Calculated properties

| Crystal | Symmetry | Functional | Remark | θ_D from the mean sound velocity [K] | lab value |
|---|---|---|---|---|---|
| CuAl3As2Se2 | P-4m2, no. 115 | DFT-PBEsol | - | 332.6 | - |
| Al4NAs2P | I-4, no. 82 | DFT (LDA) | - | 497.8 | - |
| VZn3 | P63/mmc | SevenNet-0 (machine-learned potential) | - | 241.4 | - |
| Y4CS2 | Cmmm, no. 65 | DFT-PBEsol | - | 400.8 | - |
| MgZn2Se3 | P3m1, no. 156 | DFT-PBEsol | - | 255.6 | - |
| CuAu-type InCuS2 | - | PET-OMAD-S (machine-learned potential) | - | 267.5 | InCuS2 (roquesite, I-42d): Debye temperature 273 K (extrapolated to 0 K) |
| WC-type VN | P-6m2, no. 187 | DFT-r2SCAN | - | 1064 | VN (NaCl type, Fm-3m): Debye temperature 527 K (298 K, diffraction, X-ray Debye-Waller factors) |
| LiAgTaNbO6 | R3 | MACE-MPA-0+D3(BJ) (machine-learned potential) | - | 432.6 | - |
| TiVMoCo | F-43m, no. 216 | SG4 | - | 498.7 | - |
| Ta3VW4 | Cmmm, no. 65 | DFT-PBEsol | - | 273.6 | - |
| PbTiO3 | P21/m, no. 11 | DFT-r2SCAN | - | 306.8 | PbTiO3 (P4mm): Debye temperature 337 K (polycrystal, calorimetric, specific heat) |
| Cs2SeN2 | R-3m, no. 166 | AM05 | - | 150.4 | - |
| CaLaZnTaO6 | Cm | DFT-r2SCAN | - | 421.2 | - |
| HfZnNi | I4mm, no. 107 | DFT-PBEsol | - | 252.5 | - |
| YZrN2 | R-3m | DFT-PBEsol | - | 681.1 | - |
| CsLuTe2 | R-3m, no. 166 | DFT-PBEsol | - | 168.6 | - |
| MoPAs | C2/m, no. 12 | DFT-PBEsol | - | 520.5 | - |
| Sr2LaRuO6 | R-3 | DFT-PBEsol | not the ground state | 364.8 | - |
| ordered Nb0.4Ta0.6 | C2/m, no. 12 | DFT-PBEsol | - | 265.9 | - |
| CaScSeS | R3m, no. 160 | DFT-HSE06 | - | 434.7 | - |
| Ta5Ru | C2/m, no. 12 | DFT-PBEsol | - | 307.5 | - |
| Mg4Pt3AuSb4 | P-43m, no. 215 | DFT-r2SCAN | - | 254.1 | - |
| Pd2AuAl | P4/mmm, no. 123 | DFT-r2SCAN | - | 274.1 | - |
| Ag2AlBS4 | I-4, no. 82 | DFT-PBEsol | - | 299.1 | - |
| Ge4S2SeTe | Cm, no. 8 | DFT-r2SCAN | doubtful: it relaxed to a cell whose proportions differ from the given one's by over 8% | 226.1 | - |
| MoAg | Amm2, no. 38 | DFT-PBEsol | - | 328.8 | - |
| ordered InP0.25As0.75 | C2/m, no. 12 | DFT-HSE06 | - | 260.0 | - |
| Ag2SnSTe2 | Cmc21, no. 36 | PET-OMat-S (machine-learned potential) | - | 154.3 | - |
| AgPN2 | I-42d, no. 122 | GAM | - | 558.6 | - |
| CuGa3P2Se2 | P-4m2, no. 115 | DFT-PBEsol | - | 341.3 | - |
| Ti6CdCu2 | Fmmm, no. 69 | MACE-MPA-0 (machine-learned potential) | - | 343.4 | - |
| Al2AsSb | P3m1 | DFT-PBEsol | - | 316.0 | - |